DFT results

DFT (PBEsol) predicts that monoclinic CaCd₂Ga₂N₄ (Cm) (remark: doubtful: the gap is so narrow that the bands may be inverted) has a hole effective mass (harmonic mean over directions) of 0.183 m_0. SevenNet-l3i5 (machine-learned potential) predicts that K4OBrI (I4mm) has a single-crystal elastic constant C44 of 1.34 GPa, a polycrystalline Poisson's ratio ν (Hill average) of 0.356, a v_L (polycrystal) of 2.731 km s⁻¹, a v_t (polycrystal) of 1.290 km s⁻¹ and a Debye characteristic temperature from elastic data of 132.9 K. HSE06 hybrid DFT predicts that TiZrGe2Si2 (F222) has a mean atomic volume of 16.0 Å3/atom. DFT (PBEsol) gives chalcopyrite MgSiAs₂ (I4̄2d) (-3% biaxial strain in the (001) plane) a mean atomic volume of 22.9 Å3/atom. rSCAN gives cubic SrZn₂In (F4̄3m) an electronic density of states near the Fermi level (within about 0.2 eV) of 0.335 states/eV per atom. DFT (PBEsol) predicts that hexagonal Co₆ZnGaSn₄ (P6/mmm) (remark: without LO-TO splitting) has an ω_max(Γ) of 305 cm-1. DFT (PBEsol) gives rhombohedral Nb₂Ti₃Ir (R3̄m) (on the lattice of Zr2Ti3Ir) a lowest zone-centre optic mode frequency (negative when imaginary) of 62.18 cm-1. DFT (PBEsol) predicts that monoclinic WNb₂C₃ (Cm) has a formation energy from the elements of -0.21 eV atom⁻¹. HSE06 hybrid DFT predicts that cubic ScRuNiAl (F4̄3m) has a polycrystalline Poisson's ratio ν (Hill average) of 0.250, a v_L (polycrystal) of 6.593 km s⁻¹, a v_t (polycrystal) of 3.805 km s⁻¹ and a Debye characteristic temperature from elastic data of 521.1 K. PET-MAD-S 1.6 (machine-learned potential) gives monoclinic MoAs₂ (C2/m) (+2.25% shear strain between [001] and [010]) a lowest zone-centre optic mode frequency (negative when imaginary) of 139.4 cm-1. DFT (PBEsol) predicts that tetragonal Nb₂Pd (P4/nmm) (remark: without LO-TO splitting) has an ω_max(Γ) of 241 cm-1. DFT (PBEsol) predicts that Li2MgHgSb2 (P-4m2) has a mean atomic volume of 24.2 Å3/atom. SevenNet-l3i5 (machine-learned potential) predicts that rhombohedral Ti₂SiN (R3m) (remark: without LO-TO splitting) has an ω_max(Γ) of 480 cm-1. HSE06 hybrid DFT predicts that rhombohedral Y₂InAlS₆ (R3) has an effective mass of electrons of 0.67 m_0. r2SCAN meta-GGA gives trigonal Na₂ThSb₂ (P3̄m1) a formation energy from the elements of -0.82 eV atom⁻¹. r2SCAN meta-GGA gives tetragonal NaAlS₂ (I4̄2d) (remark: without LO-TO splitting) an ω_max(Γ) of 451 cm-1. SevenNet-0 (machine-learned potential) predicts that Ni2SiO4 (Fd-3m) (-1.6% biaxial strain in the (110) plane) has a mean atomic volume of 9.4 Å3/atom. Experiment gives unstrained Ni2SiO4 (Fd-3m) a volume of 9.30 Å³/atom (296 K, diffraction). OFR2 predicts that orthorhombic Ca₂RhCuGa (Imm2) has a mean atomic volume of 20.1 Å3/atom. HLE17 predicts that cubic LiHfIrSi (F4̄3m) has an effective mass of electrons of 0.47 m_0. vdW-DF3-opt1 gives tetragonal ZrIr₂Ga (P4/mmm) (remark: doubtful) a mean carrier speed at the Fermi energy of 5.749 10⁵ m/s. RPA@r2SCAN predicts that rhombohedral graphite (C) has an E − E(diamond structure) of 15.88 meV atom⁻¹. AFQMC predicts that monoclinic SrOF (C2/m) has a cohesive energy of 4.908 eV atom⁻¹. HSE06 hybrid DFT predicts that L10 MnAl (-1% uniaxial strain along [100]) (remark: doubtful) has an E_strained − E_unstrained of 0.925 meV atom⁻¹ and a uniaxial stress (tension positive) of -1.828 GPa. WC predicts that rhombohedral Ti₂PdAl₃ (R3̄m) has a magnetic moment per atom of 0.26 μB per atom.